{"compound": "fergusonite LaNbO4", "space_group": "C2/c", "method": "r2SCAN", "bulk modulus [GPa]": 103, "lab value": "bulk modulus = 111 GPa (high-pressure study to 3.3 GPa)"}
{"compound": "Sr₃Cu₄Sb₄", "space_group": "C2/m", "method": "r²SCAN with the coupling to phonons", "Sommerfeld coefficient γ in r2SCAN [mJ/(mol K²)]": 3.87}
{"compound": "CuNbO₃F", "space_group": "P1̄", "method": "r²SCAN+U", "density [g/cm³]": 4.95, "energy above competing phases [meV/atom]": 13}
{"compound": "Sc₅TaC₄", "space_group": "C2/m", "method": "r2SCAN", "bulk modulus [GPa]": 132}
{"compound": "NaNbS₂", "space_group": "P6₃/mmc", "method": "r²SCAN+rVV10", "net moment [μB per atom]": 0.00}
{"compound": "Cd₂MnS₃", "space_group": "Cm", "method": "r2SCAN", "bulk modulus [GPa]": 60}
{"compound": "L12 YAl₃", "space_group": "Pm3̄m", "method": "r2SCAN", "energy of formation [eV per atom]": -0.44, "lab value": "YAl3 (P63/mmc): formation enthalpy = -186 kJ/mol, or -0.481 eV per atom (give or take 0.019, at 298 K, by high-temperature Calvet calorimetry)"}
{"compound": "Y₂MgCu₂", "space_group": "P4/mbm", "method": "r2SCAN", "spread of the superconducting gap over the Fermi surface in r2SCAN, with any correction for spin-orbit coupling [%]": 46, "London penetration depth without defects in r2SCAN, with any correction for spin-orbit coupling [nm]": 63, "coherence length without defects in r2SCAN, with any correction for spin-orbit coupling [nm]": 88, "product of λ and the phonons' mean square energy [meV²]": 126, "logarithmic mean energy of the phonons that couple in r2SCAN, with any correction for spin-orbit coupling [meV]": 10.4}
{"compound": "Ba₈In₈O₁₉", "space_group": "Cm", "method": "r²SCANh", "electronic permittivity": 4.14, "lowest optical vibration at Γ [cm⁻¹]": 56, "highest vibration at Γ, with the longitudinal shift [cm⁻¹]": 665}
{"compound": "Y₂Ge₂O₇", "space_group": "P2₁/m", "method": "r2SCAN", "lattice thermal conductivity in its best direction at 300 K by the Boltzmann equation in r2SCAN [W/(m K)]": 7.82}
{"compound": "Er₃GaS₆", "space_group": "Cmc2₁", "method": "r2SCAN", "remark": "4f moments left out", "net moment [μB per atom]": 0.00}
{"compound": "Tb5Ru2Te2", "space_group": "Cmcm", "method": "HSE06", "remark": "4f levels left out", "theoretical band gap [eV]": 0.00}
{"compound": "orthorhombic perovskite ScCrO₃", "system": "temperature: 300", "method": "HSE06", "share of the heat-carrying phonons' scattering that is by four-phonon collisions at 300 K by the Boltzmann equation in HSE06 [%]": 16.5, "free path beyond which half of the heat is carried at 300 K by the Boltzmann equation in HSE06 [nm]": 19.0}
{"compound": "CaAs₂O₆", "space_group": "P3̄1m", "method": "r²SCAN, averaged at 300 K, over all directions", "mean hole mass [mₑ]": 5.92}
{"compound": "ZnTiN₂", "space_group": "Pna2₁", "method": "HSE06", "theoretical least direct gap [eV]": 3.97}
{"compound": "Mn₃CrSe₆", "space_group": "R3̄", "method": "r2SCAN", "energy of formation [eV per atom]": -0.78}
{"compound": "Na₅Co₃F₁₂", "space_group": "P1̄", "method": "r²SCAN+U", "bulk modulus [GPa]": 64}
{"compound": "ordered BeSiAs₁.₅P₀.₅", "space_group": "C2", "method": "PBEsol, with HSE06's band energies", "acoustic phonons' share of the electrons' resistance, to the nearest 5% [%]": 25, "momentum relaxation time of electrons [fs]": 140, "electron mobility from full matrix elements, along the best axis [cm²/(V s)]": 900, "size of the Seebeck coefficient with 10¹⁸ electrons per cm³, by that model [μV/K]": 360, "electrons' density-of-states mass on HSE06's bands [mₑ]": 0.49, "acoustic phonons' share of the holes' resistance, to the nearest 5% [%]": 20}
{"compound": "Ti₈Rh₇Al₁₅", "space_group": "Imm2", "method": "r²SCAN, for the best-conducting or the mean polarisation", "remark": "above a zero of ε1 at 0.36 eV that is too damped to count", "energy of the lowest plasmon for the best-conducting or the mean polarisation [eV]": 18.00}
{"compound": "Li₂Ni₅O₉", "space_group": "P1", "method": "time-dependent r²SCAN", "main peak of electron energy loss by TDDFT [eV]": 25.6}
{"compound": "Cu6CdFe2Sn3S12", "space_group": "I-4", "method": "r2SCAN", "net moment [μB per atom]": 0.00}
{"compound": "AgPtSbS3", "space_group": "P212121", "method": "at 0 K, r²SCAN+rVV10", "largest clamped Pockels coefficient r [pm/V]": 1.04, "largest clamped n³r [pm/V]": 43.3, "clamped n³r over the permittivity along the field in the best direction [pm/V]": 1.98}
{"compound": "Nb3C2", "space_group": "C2/m", "method": "r²SCAN+rVV10", "net moment [μB per atom]": 0.00}
{"compound": "InSb₄Te₇", "space_group": "P3̄m1", "method": "optB86b-vdW", "energy of formation [eV per atom]": -0.14}